r²SCAN gives orthorhombic BaCaMgTe3 [Cmcm, #63] ((100)-plane biaxial strain: +3%, cell clamped out of plane) a theoretical E_g^dir of 2.132 eV.

In the lab, unstrained YTaO4 (C2/c) shows an optical gap of 5.0 eV (single crystal, absorption edge from Tauc plots of polarized transmittance). HSE gives M'-YTaO4 [P2/c] (-1.5% biaxial strain in the (010) plane) a theoretical E_g^dir of 6.124 eV.

SCAN gives chalcopyrite BeSiAs2 a theoretical E_g^dir of 1.301 eV.

HSE06+D3 gives orthorhombic Sn3ZnO4 [Amm2, #38] ((001)-plane biaxial strain: -3%, cell clamped out of plane) a theoretical E_g^dir of 2.583 eV, a strain energy of 19.87 meV per atom and an average in-plane stress (tensile positive) of -6.173 GPa.

HSE gives BaSI [Immm] a theoretical E_g^dir of 3.352 eV.

r²SCAN gives tetragonal PbFBr [P4/nmm, #129] a theoretical E_g^dir of 2.965 eV.

HSE predicts that rhombohedral SrSnS3 [R-3c, #167] has a theoretical E_g^dir of 1.035 eV.

DD-r2SCANH gives tetragonal Li3AgBr4 [I-42m, #121] a theoretical E_g^dir of 6.290 eV.

As measured, unstrained V2O5 (Pmmn) has a smallest direct gap of 2.3 eV (powder, diffuse reflectance). r2SCAN+D3(BJ) predicts that beta-V2O5 (+2.4% biaxial strain parallel to (001)) has a theoretical E_g^dir of 2.073 eV.

HSE predicts that rhombohedral LuC3O6H3 [R3m, #160] has a theoretical E_g^dir of 5.810 eV.

DFT-LDA predicts that LiCa2SbO [P4/mmm] has a theoretical E_g^dir of 0.268 eV.

HSE predicts that CsScCdBr6 [P312] (on the lattice of CsScCdCl6) has a theoretical E_g^dir of 4.391 eV.